Hg2Be4S3Se3 (P3m1) by SevenNet-0 (machine-learned potential) (remark: without LO-TO splitting) → top optical phonon 598 cm⁻¹
CaH₄S₂Br₂ (C2/m) by r2SCAN (remark: without LO-TO splitting) → top optical phonon 2619 cm⁻¹
Ti2CSi (P63/mmc), +1.5% biaxial strain in the (0001) plane by HISS (remark: without LO-TO splitting) → top optical phonon 649 cm⁻¹
ordered Ga₀.₅Al₀.₂₅In₀.₂₅P (Amm2) by MACE-MPA-0 (machine-learned potential) (remark: without LO-TO splitting) → top optical phonon 386 cm⁻¹
CdBe₃S₃Se (Pmm2), uniaxial strain ε = -3% along [100] by MACE-MPA-0 (machine-learned potential) (remark: without LO-TO splitting) → top optical phonon 586 cm⁻¹
NiCoO₂ (R-3m), constrained to the PtCoO₂ lattice by CHGNet 0.3.0 (machine-learned potential) (remark: without LO-TO splitting) → top optical phonon 496 cm⁻¹
ordered Ga₂.₅Al₀.₅NSb₂ (P3m1) by HSE06 (remark: without LO-TO splitting) → top optical phonon 622 cm⁻¹
MgV₂O₆ (C2/m), uniaxial strain ε = -2.4% along [100] by PBEsol (remark: doubtful: a label or description may not fit the structure that was computed; without LO-TO splitting) → top optical phonon 996 cm⁻¹ [measured: unstrained MgV2O6 (monoclinic brannerite-type, C2/m): highest zone-centre phonon = 922 cm⁻¹ (powder, 300 K, Raman)]
Ti₄Cr (I4/m) by r2SCAN (remark: without LO-TO splitting) → top optical phonon 275 cm⁻¹
ZnTe (P6₄22) by PET-OMAD-S (machine-learned potential) (remark: without LO-TO splitting) → top optical phonon 204 cm⁻¹ [measured: ZnTe (zinc blende, F-43m): highest zone-centre phonon = 177 cm⁻¹ (single crystal, 300 K, off-resonance Raman)]
Ti₂HfCN₂ (I4/mmm) by PBEsol (remark: without LO-TO splitting) → top optical phonon 654 cm⁻¹
Ti₄WRu₃ (P4/mmm), constrained to the Ti₄WCo₃ lattice by r2SCAN (remark: without LO-TO splitting) → top optical phonon 417 cm⁻¹